Simulation summary

HSE06 run on BaCaCu2Si2 (space group P-3m1) finished: volume = 22.8 Å³ per atom
r²SCAN+rVV10 run on CoCu2In2 (space group P3m1), at 16 GPa finished: magnetic moment = 0.27 μB per atom
DD-RSH-CAM run on thortveitite (Sc2Si2O7) (space group C2/m), +3% biaxial strain in the (100) plane, other dimensions held finished: theoretical band gap = 8.48 eV
r²SCAN+D3(BJ) run on Cd2AlNO2 (space group Cmc21) finished: volume = 13.7 Å³ per atom
GGA-PBEsol run on tetragonal AcAgOSe (space group P4/nmm), +1% isotropic strain within the (110) plane finished: theoretical band gap = 0.93 eV
PET-MAD-S 1.6 (machine-learned potential) run on tetragonal CuGaAl (space group P4/nmm) finished: elastic constant C44 = 64.05 GPa, Poisson's ratio (Hill average) = 0.267, longitudinal speed of sound in a polycrystal = 5.420 km/s, transverse speed of sound in a polycrystal = 3.057 km/s, elastic Debye temperature = 402.6 K
LDA run on C15 TiCr2 (remark: without LO-TO splitting) finished: highest zone-center phonon = 443 cm⁻¹
MACE-MPA-0 (machine-learned potential) run on Ag2CO3 (space group P21/m), at 2.5 GPa (remark: without LO-TO splitting) finished: highest zone-center phonon = 1441 cm⁻¹
GGA-PBEsol run on cubic Ba2MgMoO6 (space group Fm-3m) finished: mean electronic relative permittivity = 4.977, long-wavelength refractive index (mean over directions) = 2.231, birefringence (extraordinary less ordinary index) = 0.000
LDA run on TaNiGa (space group P-6m2) finished: density of states within about 0.2 eV of the Fermi level = 0.748 states/eV per atom, mean Fermi velocity = 2.891 10⁵ m/s
GGA-PBEsol run on trigonal CaCu2Se2 (space group P-3m1) finished: electron effective mass = 0.10 electron masses
LDA run on trigonal Sr2YS3 (space group P-3m1) finished: formation energy = -2.30 eV per atom
HSE06 run on rhombohedral BaRu2Sn (space group R-3m) finished: lowest optical phonon at the zone centre (negative if imaginary) = 37.68 cm⁻¹
B1WC run on trigonal In2Al4P3Sb3 (space group P3m1), -1% isotropic strain within the (11-20) plane finished: theoretical smallest direct gap = 0.385 eV
GGA-PBEsol run on rhombohedral Mg2CdZnS4 (space group R3m) finished: volume = 17.6 Å³ per atom
MACE-MPA-0 (machine-learned potential) run on AgZr2Sn (space group I4/mmm) finished: elastic constant C44 = 68.81 GPa, Poisson's ratio (Hill average) = 0.337, longitudinal speed of sound in a polycrystal = 4.419 km/s, transverse speed of sound in a polycrystal = 2.191 km/s, elastic Debye temperature = 265.2 K
r²SCAN run on rhombohedral InAgSSe (space group R-3m) finished: density = 5.972 g/cm³, mean distance to the nearest neighbour = 2.633 Å, lattice constant a = 3.980 Å, lattice constant c = 40.58 Å, mean distance from the In site to its 7 nearest neighbours = 2.930 Å
r²SCAN run on Rb2SeI4 (space group I4/mmm) (remark: without LO-TO splitting) finished: highest zone-center phonon = 140 cm⁻¹
GGA-PBEsol run on orthorhombic BaAu2P4 (space group Fddd), -1% isotropic strain within the (010) plane finished: volume = 21.8 Å³ per atom; vs lab value: unstrained BaAu2P4 (Fddd): volume 22.54 Å³/atom (293 K, diffraction)
HSE06 run on rhombohedral Ba2AgCu (space group R3m), -2% isotropic strain within the (11-20) plane finished: lowest optical phonon at the zone centre (negative if imaginary) = 46.15 cm⁻¹
LDA run on Al6C3Te2S (space group C2) (remark: doubtful: it includes the strain energy of another functional's geometry) finished: energy of mixing from Al2CS and Al2CTe in the P-4m2 structure = 30.06 meV/atom
GGA-PBEsol run on MgLiVO4 (space group Cmcm), at 2.5 GPa (remark: without LO-TO splitting) finished: highest zone-center phonon = 914 cm⁻¹
HSE06 run on Hf2NiGa (space group P4/mmm) finished: density of states within about 0.2 eV of the Fermi level = 0.717 states/eV per atom, mean Fermi velocity = 3.321 10⁵ m/s
GAM run on CoCuAl2 (space group Imm2) (remark: doubtful: it relaxed to a cell whose proportions differ from the given one's by over 8%) finished: lowest optical phonon at the zone centre (negative if imaginary) = 149.8 cm⁻¹
LDA run on tetragonal LiZnAs (space group P4/nmm) finished: volume = 16.4 Å³ per atom
WC run on Ta3W2Ni (space group P4/mmm) finished: density of states within about 0.2 eV of the Fermi level = 1.067 states/eV per atom
HSE06+BSE run on B1 NaBr finished: refractive index at 589 nm with excitons = 1.886; vs lab value: refractive index 1.6412 (at 589.3 nm)
LDA run on rhombohedral ZnIn2GeO6 (space group R-3) (remark: doubtful: it includes the strain energy of another functional's geometry) finished: formation energy = -1.86 eV per atom
HSE06 run on trigonal LaGa2Ge2 (space group P-3m1) finished: density of states within about 0.2 eV of the Fermi level = 0.275 states/eV per atom
r²SCAN run on InGa3AsBi3 (space group Amm2), -0.5% biaxial strain in the (001) plane finished: lattice constant a = 4.428 Å, lattice constant b = 8.840 Å, lattice constant c = 12.64 Å, density = 6.883 g/cm³, mean distance to the nearest neighbour = 2.627 Å, shortest distance from Ga to its first shell of neighbours = 2.504 Å
HSE06 run on Sn2Cd3SeTe4 (space group R-3m), on the lattice of Sn2Ge3SeTe4 finished: theoretical band gap = 0.00 eV
r²SCAN run on monoclinic KRbAuBr3F (space group Pm) finished: density of states within about 0.2 eV of the Fermi level = 0.433 states/eV per atom